Compound, Space group, Case, Method, Remark, Result, lab value
InSc2S, "R3m, rhombohedral", "(11-20)-oriented surface, 8.8 Å slab", r2SCAN+SOC, -, D(E) averaged from about 0.2 eV below to about 0.2 eV above E_F 0.695 states/eV per atom, -
Co2BaGe2, "I4/mmm, tetragonal", "Zn at the Co position (ZnCo), with 25% zinc", PBEsol, -, D(E) averaged from about 0.4 eV below to about 0.4 eV above E_F 0.715 states/eV per atom; spin polarization near E_F -0.69 %; total spin moment m_s of the cell 1.125 μB; largest atomic spin magnetic moment 0.481 μB, -
Ga2CuLaMg, "I-4m2, tetragonal", "(100)-oriented surface, 4.3 Å slab", r2SCAN+SOC, -, calculated bandgap energy 0.00 eV, -
Ge3Te4, "C2/m, monoclinic", "(010)-oriented surface, 9.9 Å slab", GAM, "doubtful: the cells may differ in a second way, such as a distortion that only some of them made, so their differences needn't come from the stated change", E_vac − E_F 4.51 eV, -
Zn3SSeTe, "Imm2, orthorhombic", "(100)-oriented surface, 4.0 Å slab", r²SCAN, -, ionization potential (IP) 5.44 eV, -
Ba2Au, I4/mcm, "(100) surface, 15.7 Å film", HSEsol, doubtful: it includes the strain energy of another functional's geometry, surface energy per unit area 0.27 J/m², -
AlAg2, "C2/c, monoclinic", -, r²SCAN, -, min. internuclear distance 2.793 Å, -
NbKO3, "Pm, monoclinic", "Hf at the K position (HfK), 1 in every 6 substituted", r²SCAN, doubtful: the result may have an error that comes from the set-up or the analysis, "doped-site bond distance d_avg, averaged over the 12 nearest neighbours 2.646 Å", -
L21 AlRh2Mn, -, "(110)-oriented surface, 8.4 Å slab", PBEsol, -, surface energy per unit area 2.32 J/m², -
Ni3Pt2Co, "P3m1, trigonal", -, r²SCAN, -, D(E) averaged from about 0.2 eV below to about 0.2 eV above E_F 0.915 states/eV per atom; spin polarization near E_F -64.98 %; Hill-averaged shear modulus G_H 95.00 GPa; aggregate Young's modulus Y (VRH) 248.8 GPa; elastic stiffness c11 399.8 GPa; elastic stiffness c12 155.8 GPa, -
PtCoFe2, "I-4m2, tetragonal", -, SevenNet-l3i5 (machine-learned potential), -, frequency of the lowest Γ-point optical mode (negative values denote imaginary frequencies) 109.6 cm⁻¹, -
Pd4RhY5, "P4/mmm, tetragonal", "(101)-oriented surface, 10.1 Å slab", r²SCAN, -, mean distance to the closest neighbouring atom 2.858 Å; z_max − z_min of the slab's atomic positions 9.273 Å; min. internuclear distance 2.654 Å, -
NiGe, "P6/mmm, hexagonal", "(10-10)-oriented surface, 5.7 Å slab", LDA, -, calculated bandgap energy 0.00 eV, -
Hf2TiAl3, P63/mmc, "(10-10) surface, 9.2 Å film", r²SCAN, -, mean distance to the closest neighbouring atom 2.751 Å; z_max − z_min of the slab's atomic positions 8.268 Å; min. internuclear distance 2.565 Å, -
Al2SrTe4, "Cccm, orthorhombic", -, revM06, -, calculated widest band gap in the vicinity of the Fermi level 3.698 eV; calculated energy gap between occupied and unoccupied states 3.698 eV, -
W4TaTi3, "Cmm2, orthorhombic", "(100)-oriented surface, 7.9 Å slab", HSE06, doubtful: it includes the strain energy of another functional's geometry, surface energy per unit area 2.96 J/m², -
MoSSe, -, "P at the Se position (PSe) in a sheet, 1 in every 12 substituted", r2SCAN+D3(BJ)-ATM, -, electron affinity χ 5.43 eV, -
WNbO5, "P4/nmm, tetragonal", -, WC, -, mean atomic volume 14.0 Å^3/atom, -
ZrF4, "Ccce, orthorhombic", -, r2SCAN+D3(BJ)-ATM, -, mean atomic volume 12.2 Å^3/atom, "ZrF4 (P42/m): volume 12.04 Å³/atom (293 K, diffraction)"
GeBiSbTe4, "C2/m, monoclinic", -, LDA, -, calculated bandgap energy 0.42 eV, "GeBiSbTe4 (trigonal, R-3m): band gap 0.2 eV"
SnGa2Ti5, "Fmmm, orthorhombic", "In at the Sn position (InSn), 1 in every 4 substituted", PBEsol, -, substitutional energy 0.97 eV, -
α′-FeCo, -, "Re at the Co position (ReCo), 1 in every 16 substituted", MACE-MPA-0 (machine-learned potential), -, substitutional energy 1.01 eV, -
CdHgZnS3, P1, -, LDA, -, calculated widest band gap in the vicinity of the Fermi level 0.666 eV; calculated energy gap between occupied and unoccupied states 0.666 eV, -
SnInCu, "P4/nmm, tetragonal", -, PBEsol, -, calculated bandgap energy 0.00 eV, -
Ru3RhAl4, P4/mmm, "Sn substituting for Al (next to 4 Rh and 4 Ru), 1 in 16", r2SCAN+SOC, doubtful, D(E) averaged from about 0.4 eV below to about 0.4 eV above E_F 0.521 states/eV per atom, -
rock-salt MnN, Fm-3m, "Pb substituting for Mn, 1 in 16", r²SCAN, not the ground state, "unit cell dimension a 4.271 Å; doped-site bond distance d_avg, averaged over the 6 nearest neighbours 2.301 Å; change in average atomic volume 5.583 %", -
FeNiSe4, C2/m, -, r2SCAN+rVV10, -, unit cell dimension a 12.08 Å; b-axis lattice constant 3.477 Å; c 6.155 Å; mass density 6.370 g/cc; mean distance to the closest neighbouring atom 2.389 Å; interaxial angle β in the conventional cell 119.7 deg, -
BiSrLi, "Pnma, orthorhombic", "(100)-oriented surface, 8.1 Å slab", WC, -, electron affinity χ 3.17 eV, -
ReRb2Br6, "Fm-3m, cubic", -, PBE0, not the ground state, calculated widest band gap in the vicinity of the Fermi level 3.430 eV; calculated energy gap between occupied and unoccupied states 3.430 eV; largest atomic spin magnetic moment 2.285 μB, -
ilmenite NbLiO3, -, "Y at the Nb position (YNb), 1 in every 8 substituted", HSE06, -, "doped-site bond distance d_avg, averaged over the 6 nearest neighbours 2.259 Å", -
Hf3N4, "C2/m, monoclinic", -, HSE06, -, min. internuclear distance 2.107 Å, -
YFe4Ni8, C2/m, "neutral Ni vacancy (14-fold site), 26-atom cell", N12, -, D(E) averaged from about 0.4 eV below to about 0.4 eV above E_F 1.126 states/eV per atom; spin polarization near E_F -50.79 %; total spin moment m_s of the cell 26.28 μB; largest atomic spin magnetic moment 2.452 μB, -